DFT results

S substituting for Se in Ga2SiSe (I-42d) (1 in 16) was studied in HSE06, where its calculated maximum bandgap in the neighbourhood of the Fermi energy equals 1.797 eV and its calculated ε(lowest unoccupied) − ε(highest occupied) equals 1.797 eV.
Within rVV10, Mo-site Ta (site 2 of 3) in molybdenum ditelluride (P-6m2, no. 187) (substituted fraction x = 1/12) is found to have a calculated maximum bandgap in the neighbourhood of the Fermi energy of 0.540 eV and a calculated ε(lowest unoccupied) − ε(highest occupied) of 0.000 eV. As measured, undoped MoTe2 (2H, P63/mmc) has a band gap of 0.88 eV (300 K, infrared measurement at ambient conditions).
Within HSE06, CdZn3S3Se (Amm2, no. 38) is found to have a calculated maximum bandgap in the neighbourhood of the Fermi energy of 2.172 eV and a calculated ε(lowest unoccupied) − ε(highest occupied) of 2.172 eV.
Sb-site As in Y3SbO7 (Cmcm, no. 63) (substituted fraction x = 1/4) was studied in r2SCAN, where its calculated maximum bandgap in the neighbourhood of the Fermi energy equals 3.760 eV and its calculated ε(lowest unoccupied) − ε(highest occupied) equals 3.760 eV.
Mg-site Ca in beta-NaFeO2-type magnesium silicon nitride (substituted fraction x = 1/8) was studied in HSE06, where its calculated maximum bandgap in the neighbourhood of the Fermi energy equals 5.336 eV and its calculated ε(lowest unoccupied) − ε(highest occupied) equals 5.336 eV. In experiments on undoped MgSiN2 (Pna21), the band gap is 5.6 eV (X-ray emission and absorption).
A neutral Zn vacancy in Zn2SnSe4 (P-42m) (28-atom cell) was studied in HSE06, where its calculated maximum bandgap in the neighbourhood of the Fermi energy equals 1.152 eV, its calculated ε(lowest unoccupied) − ε(highest occupied) equals 1.152 eV, its cell spin magnetic moment equals 2 Bohr magnetons and its maximum local spin moment equals 0.305 Bohr magnetons.
β-gallium(III) selenide (Cc, no. 9) was studied in HSE06, where its calculated maximum bandgap in the neighbourhood of the Fermi energy equals 2.106 eV and its calculated ε(lowest unoccupied) − ε(highest occupied) equals 2.106 eV. Experimentally, Ga2Se3 (Cc) has a band gap of 1.96 eV (β, 300 K, indirect, electroabsorption).
Within HSE06, Bi-site Cr in bismuth oxyselenide (I4/mmm, no. 139) (substituted fraction x = 1/10) (remark: doubtful) is found to have a calculated maximum bandgap in the neighbourhood of the Fermi energy of 0.759 eV.
Within LDA, rutile-type silica is found to have a calculated maximum bandgap in the neighbourhood of the Fermi energy of 5.672 eV and a calculated ε(lowest unoccupied) − ε(highest occupied) of 5.672 eV. Experimentally, it has an optical gap of 8.75 eV (single crystal, 290 K, optical absorption threshold).
Within TASK, a neutral S vacancy in AgHS (C2/m, no. 12) (calculated in a cell of 24 atoms) is found to have a calculated maximum bandgap in the neighbourhood of the Fermi energy of 2.167 eV and a calculated ε(lowest unoccupied) − ε(highest occupied) of 2.167 eV.
O-site P in cubic barium zirconate (Pm-3m, no. 221) (8.33% P-doped) was studied in TASK, where its calculated maximum bandgap in the neighbourhood of the Fermi energy equals 2.934 eV and its calculated ε(lowest unoccupied) − ε(highest occupied) equals 0.000 eV. In experiments on undoped BaZrO3 (perovskite, Pm-3m), the band gap is 5.0 eV (powder, optical spectroscopy).
Within N12-SX, eulytine (bismuth orthosilicate) is found to have a calculated maximum bandgap in the neighbourhood of the Fermi energy of 5.625 eV and a calculated ε(lowest unoccupied) − ε(highest occupied) of 5.625 eV. When it is measured, the optical gap is 4.35 eV (single crystal, transmission cut-off wavelength).
Within PBEsol, Ba-site Na (site 2 of 2) in Ba2ZnO3 (C2/c, no. 15) (substituted fraction x = 1/8) is found to have a calculated maximum bandgap in the neighbourhood of the Fermi energy of 2.914 eV and a calculated ε(lowest unoccupied) − ε(highest occupied) of 0.000 eV.
Cr substituting for W (next to 6 Te) in W2Mo2STe7 (P3m1) (1 in 6) was studied in HISS, where its calculated maximum bandgap in the neighbourhood of the Fermi energy equals 0.540 eV and its calculated ε(lowest unoccupied) − ε(highest occupied) equals 0.540 eV.
Zn-site Ga in CsRb3Zn2Sn2 (Pm, no. 6) (substituted fraction x = 1/8) was studied in r2SCANh (remark: doubtful), where its calculated maximum bandgap in the neighbourhood of the Fermi energy equals 0.638 eV and its calculated ε(lowest unoccupied) − ε(highest occupied) equals 0.638 eV.
Within r2SCAN, a neutral Sr vacancy in SrVP2O8 (C2/m, no. 12) (calculated in a cell of 48 atoms) is found to have a calculated maximum bandgap in the neighbourhood of the Fermi energy of 0.868 eV and a calculated ε(lowest unoccupied) − ε(highest occupied) of 0.159 eV.